[hybrid DFT (HSE06)] Au2CdSiSeTe3 (space group Cm), on the lattice of Ag2CdSiSeTe3: calculated energy band gap = 0.41 eV
[rev-vdW-DF2] Al2NP (space group R3m), under biaxial strain of -3.6% in the (0001) plane: cell volume per atom = 14.4 Å³ per atom
[SCAN+rVV10] Rh3Sn (space group Fmmm): electronic density of states near the Fermi level (within about 0.4 eV) = 1.025 states/eV per atom
[hybrid DFT (HSE06)] RbTlCu2I4 (space group I222): highest zone-center phonon frequency of the computed cell = 260.6 cm^-1
[r2SCAN+D3(BJ)] NaNbOCl4 (space group C2): formation energy per atom = -1.99 eV atom⁻¹
[DFT-PBEsol] stannite CuZn2InS4 (space group I-42m), uniaxial [110] strain of +2.4%, laterally clamped: calculated energy band gap = 0.66 eV
[MACE-MPA-0 (machine-learned potential)] BeO (space group I4/m): cell volume per atom = 8.1 Å³ per atom; vs measured: BeO (P63mc): volume 6.90 Å³/atom (diffraction)
[DFT (r2SCAN)] RhCu2Al (space group I4/mmm): cell volume per atom = 12.6 Å³ per atom
[DFT (LDA)] Cs2NaTa3O9 (space group P-3m1): formation energy per atom = -2.87 eV atom⁻¹
[DFT (r2SCAN)] MgSrNF (space group R3m) (remark: doubtful: two programs disagree under PBEsol): cell volume per atom = 18.0 Å³ per atom
[PBEsol+D3(BJ)] Ca6Si2SO (space group C2/m): formation energy per atom = -1.35 eV atom⁻¹
[hybrid DFT (HSE06)] Cs2InScS4 (space group P-3m1): lowest zone-center optical phonon frequency (negative if imaginary) = 43.39 cm^-1